DFT results

We ran GGA-PBE on Ta3Cr2Ga6 [Pmmn] and found that its largest atomic spin magnetic moment is 0.370 Bohr magnetons. We ran PBE+U on Ba3AgVO6 [R-3c] and found that its largest atomic spin magnetic moment is 0.000 Bohr magnetons. We ran GGA-PBE on CoZn5O6 [P3m1] (+2% biaxial strain in the (0001) plane) and found that its largest atomic spin magnetic moment is 2.664 Bohr magnetons. We ran GGA-PBE on Li2NiW2O8 [P-1] and found that its largest atomic spin magnetic moment is 1.636 Bohr magnetons. Measurements on it find an ordered moment of 1.8 μB (triclinic, for Ni, 1.5 K, neutron powder diffraction). When CuCd2ZnO4 [Amm2] is calculated with PW91, the largest atomic spin magnetic moment is 0.574 Bohr magnetons. We ran r2SCAN+rVV10 on brucite-type H2NiO2 (+1.5% biaxial strain in (0001), no Poisson relaxation) and found that its largest atomic spin magnetic moment is 1.691 Bohr magnetons, its strain energy is 2.393 meV atom⁻¹ and its direction-averaged in-plane stress σ_ip (positive for tension) is 3.948 GPa. When unstrained H2NiO2 (beta, brucite type, P-3m1) is measured, the ordered moment is 2 μB (powder, for Ni, neutron diffraction). When β-iron(III) phosphate is calculated with HSE06 (remark: not the ground state), the largest atomic spin magnetic moment is 4.206 Bohr magnetons. Experimentally, FePO4 (Pnma) has an ordered moment of 4.15 μB (for Fe, at 2 K, by neutron diffraction, on a powder). When Hf6Co7Al16 [Fm-3m] is calculated with GGA-PBE, the largest atomic spin magnetic moment is 0.000 Bohr magnetons. When Cd2MnO4 [Fmmm] is calculated with GGA-PBE, the largest atomic spin magnetic moment is 2.667 Bohr magnetons. When AgFeC2O6 [R-3] (-1% uniaxial strain along [0001]) is calculated with revPBE (remark: not the ground state), the largest atomic spin magnetic moment is 4.048 Bohr magnetons. We ran LDA on AlB2-type erbium disilicide and found that its largest atomic spin magnetic moment is 2.534 Bohr magnetons. We ran r²SCAN on NaVO2S [P4/mmm] (fixed NaTaO2S cell) and found that its largest atomic spin magnetic moment is 0.228 Bohr magnetons.